## Au (space group Fm-3m, cubic)
DFT (PBE) results
density of states within about 0.2 eV of the Fermi energy: 0.294 states/eV per atom
average Fermi velocity: 13.13 10⁵ m/s
Voigt–Reuss–Hill shear modulus: 20.52 GPa
aggregate Young's modulus Y (VRH): 58.82 GPa
elastic stiffness c11: 161.6 GPa
elastic stiffness c12: 138.3 GPa
measured: shear modulus 27 GPa (fcc), Young's modulus 80 GPa (fcc, 298 K), C11 201.6 GPa (single crystal, 0 K), C12 157 GPa (single crystal, 298 K, adiabatic)

## CeFeIrP2 (space group I-4m2)
PET-OMat-S (machine-learned potential) results
bulk elastic modulus: 99 GPa

## C3Si (space group P-4m2, tetragonal)
DFT-LDA results
theoretical energy band gap: 1.2 eV

## Ba4O10Ti3 (space group Cmce, orthorhombic), under uniaxial strain of -1.5% in the [010] direction
SevenNet-l3i5 (machine-learned potential) results
cell volume per atom: 14 A^3/atom

## Mg2O3Zn (space group P-3m1, trigonal), -0.8% (0001) biaxial strain
DFT (PBEsol) results
theoretical minimum direct band gap: 3.183 eV

## Al2CuNi (space group P4/mmm, tetragonal)
revPBE results
bulk elastic modulus: 135 GPa

## ordered Sn0.125Si0.875C (space group P3m1, trigonal)
DFT (PBE) results
a-axis length: 3.157 Å
unit-cell edge length c: 20.74 Å
mass per unit volume: 3.817 g/cm^3
mean distance to the closest neighbouring atom: 1.904 Å
shortest Sn nearest-neighbour distance: 2.054 Å
distance from Sn to its farthest first-shell neighbor: 2.213 Å

## B4Co2NiPt (space group Pm, monoclinic)
MACE-MPA-0 (machine-learned potential) results
formation enthalpy: -0.2 eV/atom

## TaSi5C6 (space group R3)
GFN1-xTB (tight binding) results
cell volume per atom: 12 A^3/atom

## ordered Ta0.4Nb0.6P (space group R-3m, rhombohedral)
PET-OMAD-S (machine-learned potential) results
cell volume per atom: 16 A^3/atom

## hexagonal close-packed La, initially HCP
r2SCAN meta-GGA results
density of states within about 0.2 eV of the Fermi energy: 1.911 states/eV per atom
average Fermi velocity: 3.550 10⁵ m/s
ΔE vs. BCC: -90.28 meV per atom

## HfN3NbTa (space group Cm, monoclinic), shear strain of +2.25% between the [001] and [010] directions
DFT (PBE) results
density of states within about 0.4 eV of the Fermi energy: 0.321 states/eV per atom
elastic strain energy: 2.909 meV per atom
σ_shear: 3.776 GPa

## 2H-AgInO2 (space group P63/mmc)
HSE06@PBE results
theoretical minimum direct band gap: 2.315 eV
measured: AgInO2 (3-layer polytype, R-3m): smallest direct gap 3.0 eV (powder, diffuse reflectance)

## Ge2O8SiZr (space group C2, monoclinic), -1.5% (001) biaxial strain
DFT (PBEsol) results
a-axis length: 7.294 Å
cell parameter along the b axis: 7.237 Å
unit-cell edge length c: 7.449 Å
mass per unit volume: 3.316 g/cm^3
mean distance to the closest neighbouring atom: 1.714 Å
shortest Ge nearest-neighbour distance: 1.737 Å

## WMoS2Te2 (space group Cm), +0.75% biaxial strain in the (100) plane
GW (G₀W₀@PBEsol) results
theoretical minimum direct band gap: 1.398 eV

## SnSiGe2 (space group P3m1)
DFT (PBEsol) results
remark: doubtful: it includes the strain energy of another functional's geometry
formation enthalpy: 0.1 eV/atom

## CrSb (space group P63/mmc, hexagonal), lattice parameters set to TiSb values
DFT (PBE) results
net magnetic moment μ: 1.5 μB/atom

## ordered Hg0.25Zn0.75S0.5Se0.5 (space group P3m1, trigonal)
DFT (PBEsol) results
formation enthalpy: -0.6 eV/atom

## alpha-TiNBr (space group Pmmn), +0.75% biaxial strain in the (001) plane
DFT-LDA results
theoretical minimum direct band gap: 0.427 eV

## H3VZr (space group Cmcm, orthorhombic)
DFT (PBEsol) results
formation enthalpy: -0.3 eV/atom

## Ge5Si (space group Imm2, orthorhombic)
optB88-vdW results
cell volume per atom: 24 A^3/atom

## Br2Cl3F3 (space group Cm, monoclinic), +2.25% (001) biaxial strain
PBE+D3(BJ) results
cell volume per atom: 24 A^3/atom

## CSi7 (space group Pm, monoclinic), under uniaxial strain of -3% in the [100] direction
MACE-MPA-0 (machine-learned potential) results
cell volume per atom: 17 A^3/atom

## TlInS2-III (space group P63/mmc), +1% biaxial strain in the (11-20) plane
optB88-vdW results
theoretical energy band gap: 0.3 eV
measured: unstrained TlInS2 (C2/c): band gap 2.2 eV (indirect)